First-principles data

PBE+rVV10L run on Ti3WSi8 (#38) finished: density of states within about 0.4 eV of the Fermi level = 0.425 states/eV per atom
r²SCAN+D3(BJ) run on AsI3 (R-3), at 4 GPa (remark: without LO-TO splitting) finished: top optical phonon = 214 cm-1; vs observed: AsI3 (R-3) at ambient pressure: highest zone-centre phonon = 216 cm⁻¹ (solid-state vibrational spectra)